{"compound": "InAuSb₂", "space_group": "No. 156", "method": "RPBE+D3", "calculated band gap [eV]": 0.0}
{"compound": "Li₂FeTe₂", "space_group": "No. 115", "system": "ferromagnetic", "method": "r2SCAN", "density of states N(E) averaged over approximately EF ± 0.4 eV [states/eV per atom]": 0.334, "spin polarization P close to the Fermi level [%]": -91.24, "highest spin moment of any atom [μB]": 3.475}
{"compound": "cadmium metastannate (CdSnO₃)", "space_group": "No. 155", "system": "(0001)-plane biaxial strain: -1.5%", "method": "PBEsol", "lattice parameter a [Å]": 5.483, "unit-cell edge length c [Å]": 14.62, "mass density [g/cc]": 7.306, "nearest-neighbor distance averaged over all atoms [Å]": 2.100, "minimum distance from Cd to its nearest neighbors [Å]": 2.171, "longest Cd bond length in the first coordination shell [Å]": 2.433, "observed": "unstrained CdSnO3 (perovskite type, Pnma): density 7.615 g/cm³ (X-ray cell volume)"}
{"compound": "Sc₂Ni₂Sn", "space_group": "No. 127", "system": "uniaxially strained by +1.5% along [001]", "method": "PBE", "volume [Å^3/atom]": 17, "observed": "unstrained Sc2Ni2Sn (P4/mbm): volume 17.00 Å³/atom (diffraction)"}
{"compound": "GeSnS₂", "space_group": "No. 99", "method": "rev-vdW-DF2", "remark": "doubtful: the gap is so narrow that the bands may be inverted", "CBM effective mass [m_e]": 0.26}
{"compound": "Co₆ZrSiGe₅", "space_group": "No. 183", "system": "pressurized to 5 GPa", "method": "PBE", "volume [Å^3/atom]": 13}
{"compound": "CdP2SnS6", "space_group": "R-3", "system": "R-3 order with 0% unlike pairs", "method": "HSE06@PBE", "calculated band gap [eV]": 1.6}
{"compound": "PbCd4S5", "space_group": "I4/mmm", "method": "SCAN", "density of states N(E) averaged over approximately EF ± 0.2 eV [states/eV per atom]": 0.062}
{"compound": "SbB₂N₃", "space_group": "No. 12", "method": "rev-vdW-DF2", "harmonic mean of the directional hole effective masses [m_e]": 1.740}
{"compound": "NbS2", "space_group": "R3m", "system": "at 8 GPa", "method": "PBE+D3(BJ)", "volume [Å^3/atom]": 17}
{"compound": "Hg₄SSe₂Te", "space_group": "No. 156", "method": "Stillinger-Weber (force field)", "remark": "without LO-TO splitting", "highest Γ-point phonon frequency [cm⁻¹]": 330}
{"compound": "β-LiAsSe₂", "method": "PBE+D3", "remark": "doubtful: it includes the strain energy of another functional's geometry", "heat of formation [eV per atom]": -0.6}
{"compound": "MoGeSi", "space_group": "No. 107", "system": "(001)-plane biaxial strain: -0.75%", "method": "PBEsol", "volume [Å^3/atom]": 14}
{"compound": "simple cubic bismuth", "method": "PET-MAD-S 1.6 (machine-learned potential)", "Voigt–Reuss–Hill shear modulus [GPa]": 23.24, "modulus of elasticity (Hill average) [GPa]": 59.81, "elastic stiffness c11 [GPa]": 119.5, "elastic stiffness c12 [GPa]": 10.27, "elastic stiffness c44 [GPa]": 12.00, "Poisson's ratio from the Hill-averaged bulk and shear moduli": 0.286, "observed": "Bi (R-3m): shear modulus 12 GPa (static), Young's modulus 31.7 GPa (in tension); Bi (α-As type, R-3m): Poisson's ratio 0.33"}
{"compound": "Al₂GaBNP₃", "space_group": "No. 38", "method": "PBEsol", "heat of formation [eV per atom]": -0.5}
{"compound": "Cr₂Tl", "space_group": "No. 139", "system": "+1.5% [001] uniaxial strain, lateral dimensions fixed", "method": "r2SCAN", "density of states N(E) averaged over approximately EF ± 0.2 eV [states/eV per atom]": 0.793, "mean Fermi velocity ⟨vF⟩ [10⁵ m/s]": 3.507}
{"compound": "Ba₂HfCrO₆", "space_group": "No. 123", "method": "SevenNet-l3i5 (machine-learned potential)", "Voigt–Reuss–Hill shear modulus [GPa]": 80.04, "modulus of elasticity (Hill average) [GPa]": 204.6, "elastic stiffness c11 [GPa]": 254.9, "elastic stiffness c12 [GPa]": 112.3, "elastic stiffness c13 [GPa]": 101.7, "elastic stiffness c33 [GPa]": 241.5}
{"compound": "ZrTi3O8", "space_group": "C2/m", "system": "+2% biaxial strain in the (001) plane, other dimensions held", "method": "LDA", "calculated band gap [eV]": 1.8}
{"compound": "YSiGeNbO8", "space_group": "I-4m2", "method": "r2SCAN", "heat of formation [eV per atom]": -2.9}
{"compound": "rubidium hexaiodoplatinate (Rb₂PtI₆)", "space_group": "No. 225", "method": "r2SCAN", "volume [Å^3/atom]": 41, "observed": "volume 39.20 Å³/atom (diffraction)"}
{"compound": "CuBiO₂", "space_group": "No. 166", "method": "PBE", "remark": "doubtful", "density of states N(E) averaged over approximately EF ± 0.2 eV [states/eV per atom]": 0.129}
{"compound": "GeGa2S4", "space_group": "R-3m", "method": "r2SCAN+rVV10", "remark": "doubtful: it includes the strain energy of another functional's geometry", "heat of formation [eV per atom]": -0.6}
{"compound": "AuCr₂GaO₄", "space_group": "No. 12", "system": "(001)-plane biaxial strain: +2%", "method": "SevenNet-0 (machine-learned potential)", "remark": "not the ground state", "energy difference ΔE with respect to the unstrained lattice [meV per atom]": 6.792, "average of the two in-plane principal stresses (tension taken as positive) [GPa]": 4.459}
{"compound": "wurtzite indium bismuthide", "method": "MACE-MPA-0 (machine-learned potential)", "bulk modulus B0 [GPa]": 33}